Calculated properties

Crystal  Symmetry  System  experimental value  Functional  Remark  Result
CuAl2SbSe2  I-4m2  -  -  DFT (r2SCAN)  -  orientationally averaged effective hole mass (harmonic average) 0.312 m_e
MgInBr2Cl  No. 123  under uniaxial strain of +2% in the [110] direction  -  revM11  doubtful: the run may have ended in a false, metastable or unconverged electronic or spin state  calculated min. direct gap 8.163 eV
indium gallium aluminum nitride (InGa3Al4N8)  No. 156  -  -  DFT (LDA)  -  V/N 11.3 A^3/atom
indium gallium aluminum arsenide (In4Ga3AlAs8)  No. 115  -  -  PET-OMat-S (machine-learned potential)  -  formation energy per atom -0.28 eV per atom
cesium gold iodide (Cs2AuI)  No. 63  -  -  WC  -  orientationally averaged effective hole mass (harmonic average) 0.683 m_e
copper cadmium zinc oxide (CuCd2Zn3O6)  No. 146  -  -  DFT (PBEsol)  -  lowest ω_opt(Γ) (< 0 if imaginary) 62.31 cm-1
intermetallic Sc3Pd2Zn  No. 123  -  -  DFT (PBEsol)  without LO-TO splitting  ω_max(Γ) 264 cm-1
rhodium niobium oxide (RhNbO4)  No. 109  -  -  DFT (PBEsol)  -  lowest ω_opt(Γ) (< 0 if imaginary) 119.6 cm-1; isotropic average of the lattice thermal conductivity tensor at 300 K 13.53 W/mK; 300 K lattice thermal conductivity (LTC) transverse to the c axis 13.89 W/mK; lattice thermal conductivity κ_L along c at 300 K 12.80 W/mK; mean phonon thermal conductivity κ_ph at 300 K, excluding phonon-isotope scattering 13.54 W/mK
Cd4STe3  No. 156  -  -  PBEsol+D3(BJ)  -  V/N 30.3 A^3/atom
intermetallic LuMo5  No. 123  uniaxially strained by +1% along [100], zero transverse strain  -  PET-OMAD-S (machine-learned potential)  -  lowest ω_opt(Γ) (< 0 if imaginary) 74.02 cm-1
sodium lanthanum bismuth telluride (Na2LaBiTe4)  No. 10  -  -  DFT (PBEsol)  doubtful  orientationally averaged effective hole mass (harmonic average) 0.380 m_e
Ga2PSb  No. 12  -  -  hybrid DFT (HSE06)  -  density of states within about 0.2 eV of the Fermi energy 0.349 states/eV per atom; avg. Fermi velocity v_F 10.72 10⁵ m/s
tetragonal SrTiO3  I4/mcm  -  volume = 11.84 Å³/atom (diffraction)  rigid-ion Morse (force field)  doubtful  V/N 12.1 A^3/atom
intermetallic Mo2IrNi  No. 47  -  -  r2SCAN+rVV10  -  formation energy per atom -0.14 eV per atom
intermetallic CoPt3Al4  No. 146  under 1.5 GPa  -  DFT (PBEsol)  -  lowest ω_opt(Γ) (< 0 if imaginary) 99.53 cm-1
yttrium iridium silicide (YIrSi3)  No. 107  -  -  optB86b-vdW+U  -  density of states within about 0.2 eV of the Fermi energy 0.280 states/eV per atom
strontium hafnium lead oxide (Sr3Hf2PbO9)  No. 164  -  -  hybrid DFT (HSE06)  -  calculated min. direct gap 5.135 eV
tantalum vanadium boride (TaVB4)  No. 71  -  -  DFT (r2SCAN)  -  V/N 8.5 A^3/atom
Ta2GeSi3  No. 38  -  -  HISS  -  density of states within about 0.2 eV of the Fermi energy 0.236 states/eV per atom
SnSSe  No. 11  -  SnSSe (alloy, P-3m1): band gap = 1.59 eV (nanostructure, diffuse reflectance)  DSH  -  calculated electronic band gap 1.75 eV
Ti2SiC  No. 123  -  -  hybrid DFT (HSE06)  -  formation energy per atom -0.30 eV per atom
vanadium ruthenium nitride (V3RuN)  No. 221  -  -  hybrid DFT (HSE06)  -  calculated electronic band gap 0.00 eV
rubidium actinium lanthanum selenide (Rb2AcLaSe4)  No. 10  -  -  hybrid DFT (HSE06)  -  lowest ω_opt(Γ) (< 0 if imaginary) 50.71 cm-1
LaScCu2O2Te2  No. 99  -  -  DFT (PBEsol)  -  lowest ω_opt(Γ) (< 0 if imaginary) 42.61 cm-1